Calculated properties

We ran PBEsol on PdPtTe2 (P-3m1) and found that its lattice parameter a is 4.204 Å, its lattice parameter c is 5.606 Å, its density is 10.77 g/cm^3, its mean NN distance is 2.789 Å, its d_min(Pd–first shell) is 2.803 Å and its longest Pd bond length in the first coordination shell is 2.822 Å.
We ran PBE on CaCrO4 (I4_1/amd) (+1.5% biaxial strain in the (001) plane) and found that its static ε_r is 9.2.
When B20 NiSi is calculated with TPSS, the DOS near E_F (about ±0.2 eV) is 0.328 states/eV per atom.
When In2AlAs2Sb (Imm2) is calculated with r2SCAN, the lattice parameter a is 4.312 Å, the lattice parameter b is 4.343 Å, the lattice parameter c is 18.36 Å, the density is 5.101 g/cm^3 and the mean NN distance is 2.606 Å.
When Zn6SSe5 (P3m1) is calculated with vdW-DF-cx, the V/N is 22.8 Å³ per atom.
We ran PBEsol on 15R-SiC (+2.4% biaxial strain in the (0001) plane) and found that its wavenumber of the lowest-lying optical phonon at the Brillouin zone centre (negative if imaginary) is 161.5 cm-1, its average high-frequency dielectric constant is 7.324, its static refractive index n(0) averaged over directions is 2.706 and its extraordinary minus ordinary refractive index is 0.009. In experiments on SiC (15-layer polytype, R3m), the size of the birefringence is 0.0474 (doped, at 584 nm, interference fringes in a prism). In experiments on unstrained SiC (15R, R3m), the electronic permittivity is 6.52 (in the basal plane, 300 K) and the refractive index is 2.69 (at 589.5 nm, along c, 300 K).
When LiPNF (R3m) is calculated with PBE0@PBE, the calculated direct gap E_g,dir is 4.171 eV.
We ran PBE on Pb3Mg3S2Se4 (P4mm) and found that its V/N is 25.1 Å³ per atom.
We ran PBE on Mn3Co20B6 (Fm-3m) and found that its formation energy is -0.17 eV atom⁻¹.
We ran PBE on LiYTe2 (R3m) and found that its direction-averaged hole mass m_h (harmonic mean) is 1.058 mₑ, its VRH shear modulus G is 3.87 GPa, its aggregate Young's modulus Y (VRH) is 10.82 GPa, its elastic tensor component C11 is 28.80 GPa and its elastic tensor component C12 is 17.38 GPa.
We ran PBE+rVV10L on a sheet of ReMoS4 (+1.6% uniaxial strain in its plane, at right angles to a shortest lattice vector, other dimensions held) and found that its WF is 4.53 eV.
When bcc Fe (Im-3m) is calculated with PBEsol, the V/N is 11.0 Å³ per atom. When it is measured, the volume is 11.84 Å³/atom (diffraction).